First-principles data

PdAg$_{4}$Zn$_{4}$ (I4/mmm, No. 139) by r2SCAN meta-GGA → density of states within about 0.2 eV of the Fermi level 0.300 states/eV per atom, shear modulus (Hill average) 21.05 GPa, Young's modulus (Hill average) 59.45 GPa, elastic constant C11 142.5 GPa, elastic constant C12 86.81 GPa, elastic constant C13 110.8 GPa
SrCrO$_{2}$ (P4/mmm, No. 123), +2% isotropic strain within the (100) plane by DFT (PBEsol) → largest spin moment on one atom 2.858 μB, energy relative to the unstrained cell 7.514 meV/atom, mean in-plane stress, positive in tension 4.666 GPa
LaKF$_{4}$ (P4/mmm, No. 123) by DFT (PBEsol) → volume 16.8 Å³/atom
Ti$_{4}$WCu$_{3}$ (P4/mmm, No. 123), -3% isotropic strain within the (100) plane by PBEsol+DMFT → largest lasting moment of a d shell in the paramagnet 0.563 μB, largest instantaneous moment of a d shell 1.745 μB, mass enhancement of the quasiparticles 1.362
Hf4InC3 (P63/mmc) by PET-OMAD-S (machine-learned potential) → energy of formation -0.91 eV/atom
InYAl$_{2}$N$_{4}$ (P3m1, No. 156), +3% isotropic strain within the (0001) plane by PET-OMat-S (machine-learned potential) → volume 14.3 Å³/atom
CoCuIn (I4mm, No. 107), at p = 4 GPa by HSE06 hybrid DFT → calculated band gap 0.00 eV
CO$_{2}$ (carbon dioxide) (P4$_{2}$/mnm, No. 136), at p = 4 GPa by SevenNet-0+D3(BJ) (machine-learned potential) → elastic constant C44 15.93 GPa, Poisson's ratio (Hill average) 0.348; vs lab value: CO2 (Pa-3) at ambient pressure: Poisson's ratio = 0.26 (80 K)
BaHSeBr (P63mc) by AM05 → volume 30.7 Å³/atom
C$_{2}$Br$_{4}$ (P2$_{1}$/c, No. 14), at p = 2 GPa by SG4 → calculated band gap 3.18 eV
HfW$_{3}$C$_{2}$N$_{2}$ (R$\bar{3}$m, No. 166), with the lattice vectors of HfTi$_{3}$C$_{2}$N$_{2}$ by PET-OMat-S (machine-learned potential) → bulk modulus 349 GPa
TaW$_{2}$Pb (Ama2, No. 40) by SevenNet-0 (machine-learned potential) (remark: doubtful: it relaxed to a cell whose proportions differ from the given one's by over 8%) → volume 18.3 Å³/atom
hexagonal Ni$_{3}$Sn, +1% strain applied along the [0001] axis by r2SCAN meta-GGA → mean transverse strain -0.272 %
MgLa$_{3}$Ru (Pm$\bar{3}$m, No. 221), +0.5% isotropic strain within the (001) plane by MS1 → volume 33.8 Å³/atom
NiCo$_{3}$B$_{2}$ (Fmm2, No. 42) by PET-OMat-S (machine-learned potential) (remark: without LO-TO splitting) → top optical phonon 510 cm-1
GeSi$_{4}$ (I4$_{1}$/amd, No. 141) by DFT (PBEsol) → calculated band gap 0.36 eV; vs lab value: Si0.8Ge0.2 (alloy, amorphous): optical gap = 1.62 eV (film, hydrogenated (a-Si1-xGex:H), glow discharge)
Cd$_{2}$BeS$_{2}$Se (Imm2, No. 44) by DFT (PBEsol) (remark: without LO-TO splitting) → top optical phonon 550 cm-1
SnZrSe2Te2 (Cm) by r²SCAN+D3(BJ) → volume 29.6 Å³/atom
Hf$_{2}$Pd$_{3}$Si$_{4}$ (P$\bar{3}$m1, No. 164), with the lattice vectors of Hf$_{2}$Ni$_{3}$Si$_{4}$ by WC → density of states within about 0.2 eV of the Fermi level 0.331 states/eV per atom
Ag2CdSnSTe3 (Cc) by HSE06 hybrid DFT → density 5.665 g/cm³, mean distance to the nearest neighbour 2.620 Å, lattice constant a 12.43 Å, lattice constant b 9.059 Å, lattice constant c 8.971 Å, β of the conventional cell 91.03 °
MnCoB$_{2}$ (Pmc2$_{1}$, No. 26) by SevenNet-l3i5 (machine-learned potential) → energy of formation -0.42 eV/atom
Zn5STe4 (I-4) by r2SCAN meta-GGA → energy of formation -0.63 eV/atom
WMo$_{7}$ (Fm$\bar{3}$m, No. 225) by DFT (PBEsol) → energy of formation 0.44 eV/atom
Ge$_{2}$H$_{6}$O$_{2}$S (Cmcm, No. 63), -1.5% strain applied along the [010] axis by evGW0@r²SCAN → calculated band gap 5.57 eV
Au$_{2}$O (gold(I) oxide) (Imma, No. 74) by HSE06 hybrid DFT → calculated smallest direct gap 1.344 eV
CsRb$_{3}$Gd$_{4}$Se$_{8}$ (R$\bar{3}$m, No. 166) by r2SCAN meta-GGA → volume 31.9 Å³/atom
Hg$_{3}$Mg$_{5}$S$_{7}$Se (P3m1, No. 156) by rSCAN → mean electron mass 0.19 m_e
karrooite (MgTi2O5) (Cmcm), +5.4% shear strain between [010] and [100] by r2SCAN meta-GGA (remark: doubtful) → hole mass (harmonic mean over directions) 1.082 m_e
Ca$_{2}$Ni$_{3}$CuSiGe (P3m1, No. 156) by DFT (PBEsol) → bulk modulus 81 GPa
CuWO$_{3}$F$_{2}$ (P2$_{1}$/m, No. 11), at p = 8 GPa by PET-OMat-S (machine-learned potential) → volume 12.3 Å³/atom
Ag$_{2}$MnSO$_{6}$ (R3, No. 146) by LAK (remark: doubtful: it includes the strain energy of another functional's geometry) → energy of formation -1.08 eV/atom
Al$_{3}$In$_{2}$P$_{2}$Sb$_{3}$ (Cm, No. 8), with the lattice vectors of Al$_{3}$In$_{2}$As$_{2}$Sb$_{3}$ by DFT (PBEsol) → mean electron mass 0.06 m_e